Simulation summary

When HfFeIrGa (F-43m, #216) is calculated with DFT-HSE06, the energy of formation is -0.53 eV per atom.
When KSr<sub>2</sub>O<sub>6</sub>I (R-3, #148) ((11-20)-plane biaxial strain: +1.5%, cell clamped out of plane) is calculated with DFT-r2SCAN, the mean distance to the nearest neighbour is 2.084 Å, the shortest distance from K to its first shell of neighbours is 2.604 Å and the longest distance from K to its first shell of neighbours is 2.634 Å.
When Fe<sub>2</sub>Ni<sub>3</sub>Au (P4/mmm, #123) (in the Fe<sub>2</sub>Ni<sub>3</sub>Cu lattice) is calculated with DFT-r2SCAN (remark: without LO-TO splitting), the top optical phonon is 343 cm⁻¹.
We ran SevenNet-0 (machine-learned potential) on LaRhF<sub>6</sub> (R-3, #148) and found that its volume is 16.9 Å³ per atom.
We ran DFT-r2SCAN on Ta<sub>2</sub>Co (I4/mcm, #140) (biaxial ε<sub>∥</sub> = -3%, (001) plane) (remark: without LO-TO splitting) and found that its top optical phonon is 316 cm⁻¹.
We ran DFT-r2SCAN on Ba<sub>2</sub>PbSnO<sub>6</sub> (C2/m, #12) and found that its lowest optical phonon at the zone centre (negative if imaginary) is 39.91 cm⁻¹.
We ran DFT-r2SCAN on ScNaSe2 (R3m) (on the lattice of ScAgSe2) and found that its computed band gap is 1.93 eV.
We ran HSE12s on B2 FeSi (biaxial ε<sub>∥</sub> = -2%, (110) plane) and found that its energy relative to the unstrained cell is 13.35 meV/atom and its mean in-plane stress, positive in tension is -11.46 GPa.
When Ag<sub>2</sub>CuAl<sub>3</sub> (Cmmm, #65) (in the Ru<sub>2</sub>CuAl<sub>3</sub> lattice) is calculated with PET-OMat-S (machine-learned potential) (remark: without LO-TO splitting), the top optical phonon is 355 cm⁻¹.
We ran DFT-PBEsol on Ca2MgNAs (P4/mmm) (remark: without LO-TO splitting) and found that its top optical phonon is 552 cm⁻¹.
We ran DFT-PBEsol on Ti<sub>2</sub>Fe<sub>3</sub>P<sub>2</sub> (R3m, #160) and found that its volume is 11.7 Å³ per atom.
We ran PET-MAD-S 1.6 (machine-learned potential) on Au2AgZn4 (R-3m) (remark: without LO-TO splitting) and found that its top optical phonon is 183 cm⁻¹.
When BaB2SiSe6 (P1) is calculated with DFT-r2SCAN, the energy of formation is -0.77 eV per atom.
When W<sub>2</sub>NiSi (P4/mmm, #123) is calculated with DFT-HSE06, the volume is 13.6 Å³ per atom.
When Mg<sub>2</sub>GeSiSb<sub>4</sub> (I-4, #82) is calculated with PET-OMat-S (machine-learned potential), the bulk modulus is 40 GPa.
When AgAuBr<sub>4</sub> (C2/c, #15) is calculated with r2SCANh, the computed band gap is 1.06 eV.
When LaTaN<sub>2</sub>O (Ima2, #46) is calculated with WC, the mean electron mass is 0.37 electron masses.
We ran DFT-PBEsol on Ga<sub>2</sub>Al<sub>3</sub>As<sub>3</sub>Sb<sub>2</sub> (Imm2, #44) (biaxial ε<sub>∥</sub> = -1.5%, (001) plane) (remark: without LO-TO splitting) and found that its top optical phonon is 370 cm⁻¹.
When NbNi<sub>3</sub>Al<sub>4</sub> (Pm, #6) is calculated with HSE12+SOC, the computed band gap is 0.00 eV.
When NiCuTe (F-43m, #216) (at 10 GPa) is calculated with DFT (LDA), the lowest optical phonon at the zone centre (negative if imaginary) is 156.3 cm⁻¹.
We ran optB88-vdW on TaAu (P4/nmm, #129) and found that its mean Fermi velocity is 4.979 10⁵ m/s.
When Mg<sub>2</sub>HfZr<sub>7</sub>Zn<sub>2</sub> (I4mm, #107) (+3% [001] uniaxial strain) is calculated with rVV10, the density of states within about 0.4 eV of the Fermi level is 0.987 states/eV per atom, the energy relative to the unstrained cell is 2.537 meV/atom and the uniaxial stress, positive in tension is 1.106 GPa.
When Na<sub>2</sub>CsNbO<sub>4</sub> (I-42m, #121) (biaxial ε<sub>∥</sub> = -1%, (001) plane) is calculated with PET-OMAD-S (machine-learned potential), the energy relative to the unstrained cell is 0.947 meV/atom and the mean in-plane stress, positive in tension is -0.858 GPa.
We ran DFT-PBEsol on SnTe<sub>3</sub> (P4/mmm, #123) (remark: doubtful) and found that its density of states within about 0.2 eV of the Fermi level is 0.519 states/eV per atom and its mean Fermi velocity is 9.367 10⁵ m/s.
We ran RS-DDH on GaAl2P3 (Imm2) and found that its computed smallest direct gap is 2.590 eV.
When BaAlSiN<sub>3</sub> (P2<sub>1</sub>, #4) is calculated with evGW0@r2SCAN, the computed smallest direct gap is 4.461 eV.
When TaGaSeCl<sub>4</sub> (C2, #5) (-3% [100] uniaxial strain, lateral dimensions fixed) is calculated with GLLB-SC, the computed band gap is 2.41 eV.
When unstrained TaNO (P21/c) is measured, the highest zone-centre phonon is 835 cm⁻¹ (powder, Raman at ambient conditions). When TaNO (I4<sub>1</sub>md, #109) (biaxial ε<sub>∥</sub> = -3%, (001) plane) is calculated with PET-MAD-S 1.6+D3(BJ) (machine-learned potential) (remark: without LO-TO splitting), the top optical phonon is 767 cm⁻¹.
When MoGeO<sub>2</sub> (C2/m, #12) (biaxial ε<sub>∥</sub> = -1%, (010) plane) is calculated with TPSS (remark: doubtful), the density of states within about 0.2 eV of the Fermi level is 0.336 states/eV per atom.
When SrZrAs<sub>2</sub>O<sub>8</sub> (C2/m, #12) is calculated with DFT-r2SCAN, the computed smallest direct gap is 4.186 eV.
When tetragonal ordered In₀.₂₅Ga₀.₂₅Al₀.₅N (No. 111) (5 GPa) is calculated with DFT-r2SCAN, the computed band gap is 2.53 eV.
When CaSnSeO<sub>6</sub> (P312, #149) is calculated with HISS+SOC, the computed band gap is 5.66 eV.